Calculated properties

1. TiNbMoCu [F-43m], -0.5% biaxial strain in the (001) plane: TM mean atomic volume 15.4 Å³ per atom
2. CsCdTlCl6 [P312], +0.75% biaxial strain in the (0001) plane: r2SCAN+rVV10 mean atomic volume 33.9 Å³ per atom
3. Ni2C [P-62m, no. 189]: MACE-MPA-0 (machine-learned potential) mean atomic volume 8.6 Å³ per atom
4. ZrNbAl4 [F-43m, no. 216], ε_biax = +0.5% in the (001) plane: DFT-PBEsol mean atomic volume 16.6 Å³ per atom
5. ordered Ga0.4Al0.6P0.8As0.2 [Imm2, no. 44], pressurized to 4 GPa: DFT-PBEsol mean atomic volume 19.9 Å³ per atom
6. TiNiSi4 [R-3m, no. 166]: MS0 mean atomic volume 14.6 Å³ per atom
7. niobium monoxide [Pm-3m, no. 221], under uniaxial strain of +0.5% in the [111] direction: DFT-HSE06 mean atomic volume 12.4 Å³ per atom; vs measured: unstrained NbO (Pm-3m): volume 12.44 Å³/atom (diffraction)
8. B3N2As [P3m1, no. 156]: PET-OMAD-S (machine-learned potential) mean atomic volume 8.2 Å³ per atom
9. RbLiZnO2 [I-4m2, no. 119]: r2SCAN+D3(BJ) mean atomic volume 13.8 Å³ per atom
10. ordered In0.25Ga0.75Sb0.75As0.25 [Pm, no. 6]: DFT-PBEsol mean atomic volume 28.4 Å³ per atom
11. AgGa2SbSe2 [I-4m2]: DFT-PBEsol mean atomic volume 25.9 Å³ per atom
12. Nb4W3Mo2 [P-3m1]: r2SCAN+SOC mean atomic volume 16.7 Å³ per atom